Computed values

| Formula | Symmetry | System | measured | Theory | Remark | Result |
|---|---|---|---|---|---|---|
| BiAsO4 | I-4 | at 0.5 GPa | BiAsO4 (P21/c) at ambient pressure: volume = 13.35 Å³/atom (diffraction) | GGA-PBEsol | - | atomic volume 22.2 Å^3/atom |
| MgSnS2 | P4/mmm | - | - | PET-OMat-S (machine-learned potential) | without LO-TO splitting | maximum zone-center phonon frequency (no LO-TO splitting) 164 1/cm |
| trigonal SnGeCO | P3m1 | - | - | RPBE | doubtful: it includes the strain energy of another functional's geometry | formation enthalpy 0.19 eV per atom |
| orthorhombic InGa₂AlSb₄ | Pmm2 | -0.75% biaxial strain in the (100) plane | - | GGA-PBEsol | - | strain energy per atom 1.154 meV atom⁻¹; ⟨σ_∥⟩ (tension positive) -0.781 GPa |
| Ti4Ni4GeSi3 | Pm | - | - | MACE-MPA-0 (machine-learned potential) | - | lowest q = 0 optical phonon frequency ν_opt (minus sign if imaginary) 109.0 1/cm |
| tetragonal aluminum arsenate | I-4 | +1.6% biaxial strain in the (001) plane | unstrained AlAsO4 (P3121): volume = 13.68 Å³/atom (diffraction) | GGA-PBE | - | atomic volume 16.9 Å^3/atom |
| tetragonal NaLaRu₂O₆ | I-42m | - | - | GGA-PBE | - | lattice parameter along the a axis 5.473 Å; c lattice constant 7.977 Å; density 6.395 g/cm3; nearest-neighbor distance averaged over all atoms 2.088 Å; minimum first-shell distance around O 1.989 Å; distance from O to its farthest first-shell neighbor 1.994 Å |
| CaCdI4 | C2/m | - | - | PBE+D3(BJ) | - | formation enthalpy -1.41 eV per atom |
| B1 rubidium chloride | - | at 1 GPa | RbCl (Fm-3m): highest zone-centre phonon = 118 cm⁻¹ (film, far-infrared transmission) | GGA-PBE | without LO-TO splitting | maximum zone-center phonon frequency (no LO-TO splitting) 119 1/cm |
| orthorhombic SbNbO₄ | Pnna | - | SbNbO4 (stibiocolumbite, Pna21): density = 5.68 g/cm³ | GGA-PBEsol | - | density 5.697 g/cm3; nearest-neighbor distance averaged over all atoms 1.945 Å; lattice parameter along the a axis 5.564 Å; b-axis lattice constant 11.80 Å; c lattice constant 4.949 Å; shortest interatomic distance involving Nb 1.859 Å |
| YMn3V3Ge6 | P6mm | on the lattice of YMn3Nb3Ge6 | - | AM05 | - | electronic DOS in a window of about ±0.4 eV centered on the Fermi energy 0.654 states/eV per atom; spin polarization near E_F 2.42 %; largest local magnetic moment (spin contribution) 2.264 Bohr magnetons |
| trigonal Tl₂Ga₂Se₃Te | P3m1 | - | - | DFT-LDA | - | formation enthalpy -0.27 eV per atom |
| orthorhombic Zr₂CN | Fmmm | - | - | GGA-PBEsol | - | atomic volume 12.3 Å^3/atom |
| cubic lutetium dihydride | - | +1.5% biaxial strain in the (110) plane | - | GGA-PBEsol | - | lowest q = 0 optical phonon frequency ν_opt (minus sign if imaginary) 946.5 1/cm |
| orthorhombic ordered Ga₀.₇₅Al₀.₂₅N | Pmc2₁ | - | Ga0.75Al0.25N (alloy, amorphous): optical gap = 4.1 eV (film, from transmission cutoff near 300 nm, UV-visible transmission) | HSE06@PBE | - | calculated band-gap energy 3.47 eV |
| monoclinic Bi₄P₃Cl₃ | C2/m | - | - | PBE+D3(BJ) | - | atomic volume 25.0 Å^3/atom |
| tetragonal Fe₆PtNi | P4/mmm | -1.5% uniaxial strain along [100] | - | GGA-PBE | - | calculated band-gap energy 0.00 eV |
| MgHgS2 | P-4m2 | on the lattice of CdHgS2 | - | PET-OMat-S (machine-learned potential) | - | VRH shear modulus G 18.43 GPa; Young's modulus E in the Hill approximation 47.85 GPa; single-crystal elastic constant C11 69.35 GPa; single-crystal elastic constant C12 18.06 GPa; single-crystal elastic constant C13 31.82 GPa; single-crystal elastic constant C33 53.33 GPa |
| ordered In₀.₇₅Ga₀.₂₅Se | - | free-standing 2D crystal, +2% biaxial strain in its plane | - | GGA-PBEsol | - | electron effective mass m* 0.16 m₀ |
| tetragonal Mn₂Fe₂CoNi₃ | P4mm | -1.5% biaxial strain in the (001) plane | - | GGA-PBEsol | - | (001) out-of-plane strain 1.571 % |
| trigonal InGaPAs | P3m1 | - | - | GW (G0W0@PBE) | - | calculated band-gap energy 0.56 eV |
| RhPt2Pd2Au3 | P2/m | - | - | TPSS | doubtful | total magnetic moment per atom 0.22 μ_B/atom |
| SnGe3O8 | Immm | - | - | MACE-MPA-0 (machine-learned potential) | - | formation enthalpy -1.76 eV per atom |
| Sr2HfRuO6 | I4/m | on the lattice of Sr2TiRuO6 | - | GGA-PBEsol | - | nearest-neighbor distance averaged over all atoms 2.050 Å; average of the 6 shortest interatomic distances from the Hf site 2.004 Å |